DFT results

We ran rigid-ion Morse (force field) on polar orthorhombic ZrO2 and found that its cell volume per atom is 11 Å³ per atom. As measured, it has a volume of 11.28 Å³/atom (diffraction). When tetragonal HgGaSe2 (space group #140) (at 2 GPa) is calculated with DFT-r2SCAN, the cell volume per atom is 23 Å³ per atom. We ran DFT-r2SCAN on orthorhombic ordered In0.5Ga1.5AsBi (space group #25) and found that its cell volume per atom is 29 Å³ per atom. When monoclinic MnAu6Ag2 (space group #12) (-1.2% (100) biaxial strain) is calculated with DFT-PBEsol, the cell volume per atom is 16 Å³ per atom. When MnAg9Au2 (space group P4/mmm) is calculated with PET-OMat-S (machine-learned potential), the cell volume per atom is 18 Å³ per atom. When rhombohedral SrCaLa2CoTe2O12 (space group #146) is calculated with MACE-MPA-0 (machine-learned potential), the cell volume per atom is 13 Å³ per atom. When La4PtCu2Pd (space group Pmm2) is calculated with DFT-r2SCAN, the cell volume per atom is 25 Å³ per atom. When tetragonal FeAlGe (space group #107) is calculated with DFT (LDA), the cell volume per atom is 12 Å³ per atom. We ran HSE06+D3 on tetragonal CTe2 (space group #136) (at 0.5 GPa) and found that its cell volume per atom is 36 Å³ per atom. When monoclinic YWN3 (space group #15) (at 2.5 GPa) is calculated with DFT-PBEsol, the cell volume per atom is 14 Å³ per atom. When cubic Ba2IrO6 (space group #225) is calculated with DFT-r2SCAN, the cell volume per atom is 15 Å³ per atom. When trigonal S (space group #154) (at 0.5 GPa) is calculated with MACE-MPA-0+D3(BJ) (machine-learned potential), the cell volume per atom is 25 Å³ per atom. Experimentally, S (Fddd) at ambient pressure has a volume of 25.76 Å³/atom (298 K, diffraction).